Crystal  Symmetry  System  Theory  Volume [Å³ per atom]  expt.
V5In  Cmmm  -  SG4  14.2  -
BaPtGaSn2  Fmm2  -  OFR2  24.6  -
Mo2TiSi3  Amm2  +1.5% uniaxial strain along [010]  MS-PBEl  14.4  -
TiCrMo  Imma  -  MS-B86bl  15.0  -
RbIO3  R3m  -  r²SCAN  18.6  RbIO3 (Pm-3m): volume = 18.47 Å³/atom (diffraction)
In2Ga2NAs3  P3m1  -  HSE06  22.6  -
SnGe5  P3m1  at 1.5 GPa  r²SCAN  24.3  -
LaPO4  I41/a  -  rev-vdW-DF2  12.3  LaPO4 (P21/c): volume = 12.66 Å³/atom (diffraction)
Hg3STe2  P63mc  -  PBEsol  31.4  -
VPtAl2  P4/mmm  -  vdW-DF2  15.2  -
ZrPtSi  Pnma  -  PET-OMAD-S (machine-learned potential)  16.0  volume = 16.17 Å³/atom (295 K, diffraction)
Hf6Ag5Au  Cmm2  -  PET-OMat-S (machine-learned potential)  19.6  -
AlB3N3As  R3m  -  PET-OMAD-S (machine-learned potential)  8.9  -
B2 PdCu  Pm-3m  at 12 GPa  r²SCAN  12.5  PdCu (Pm-3m) at ambient pressure: volume = 13.34 Å³/atom (diffraction)
PbAg2S2  P-3m1  -  LDA  20.6  -
In2GaAlSb4  Pm  -  PBEsol  31.7  -